r²SCAN gives Tc<sub>2</sub>Mg<sub>5</sub> in P6<sub>3</sub>/mmc, no. 194 an average volume per atom of 19.1 A^3/atom. r²SCAN predicts that Zr<sub>2</sub>BN in P4/mmm, no. 123 has an average volume per atom of 13.3 A^3/atom. r2SCAN+rVV10 gives GaZn<sub>2</sub>O<sub>2</sub>N in Cmc2<sub>1</sub>, no. 36 an average volume per atom of 11.6 A^3/atom. optB86b-vdW predicts that PaNBr in R-3m has an average volume per atom of 22.0 A^3/atom. In the lab, InSb (F-43m) shows a volume of 33.85 Å³/atom (diffraction). r2SCAN+rVV10 predicts that wurtzite InSb in P63mc has an average volume per atom of 34.8 A^3/atom. r²SCAN gives Sn<sub>3</sub>Co<sub>2</sub> in C2/c, no. 15 an average volume per atom of 19.0 A^3/atom. In experiments on K2Cs2TeO5 (P42/mnm), the volume is 20.13 Å³/atom (diffraction). r²SCAN predicts that K<sub>2</sub>Cs<sub>2</sub>TeO<sub>5</sub> in P4<sub>2</sub>/mnm, no. 136 has an average volume per atom of 20.3 A^3/atom. When Fe2LiF6 (P42nm) is measured, the volume is 11.34 Å³/atom (diffraction). r2SCAN+U predicts that Fe<sub>2</sub>LiF<sub>6</sub> in P4<sub>2</sub>nm, no. 102 has an average volume per atom of 11.2 A^3/atom. r²SCAN predicts that sulvanite-type copper vanadium selenide has an average volume per atom of 21.8 A^3/atom. r2SCAN+rVV10 predicts that zinc-blende Ge<sub>0.5</sub>Si<sub>0.5</sub> has an average volume per atom of 21.2 A^3/atom. When LaTe2 (P4/nmm) is measured, the volume is 31.74 Å³/atom (diffraction). r2SCAN+rVV10 predicts that LaTe2 in Pma2 has an average volume per atom of 32.0 A^3/atom. r2SCAN+rVV10 gives LiMgSb in P63mc an average volume per atom of 24.0 A^3/atom. r²SCAN predicts that arsenopyrite-type FeAsTe has an average volume per atom of 17.9 A^3/atom. r2SCAN+rVV10 gives Bi3InTa4O16 in P2 an average volume per atom of 13.3 A^3/atom. r2SCAN+rVV10 predicts that OsSb<sub>16</sub>Si<sub>16</sub>Te<sub>47</sub> in P1, no. 1 has an average volume per atom of 31.4 A^3/atom. As measured, Cu3SbS4 (I-42m) has a volume of 19.49 Å³/atom (diffraction). r2SCAN+rVV10 predicts that famatinite (Cu<sub>3</sub>SbS<sub>4</sub>) has an average volume per atom of 19.1 A^3/atom.